Simulation summary

Within r²SCAN, ZnZrO3 (zinc zirconate) [R-3c, rhombohedral] (remark: has imaginary modes; without LO-TO splitting) is found to have a highest phonon wavenumber at q = 0 (without LO–TO splitting) of 730 1/cm.

BaTi4O9 (BT4) [Pmmn, orthorhombic] was studied in r²SCAN (remark: without LO-TO splitting), where its highest phonon wavenumber at q = 0 (without LO–TO splitting) equals 882 1/cm. In the lab, it shows a highest zone-centre phonon of 847 cm⁻¹ (polycrystal, 295 K, Raman).

Within r²SCAN, olivine-type beryllium aluminium oxide (remark: without LO-TO splitting) is found to have a highest phonon wavenumber at q = 0 (without LO–TO splitting) of 974 1/cm.

Within r²SCAN+rVV10, ZnAlSbTe [R3m, rhombohedral] (remark: without LO-TO splitting) is found to have a highest phonon wavenumber at q = 0 (without LO–TO splitting) of 324 1/cm.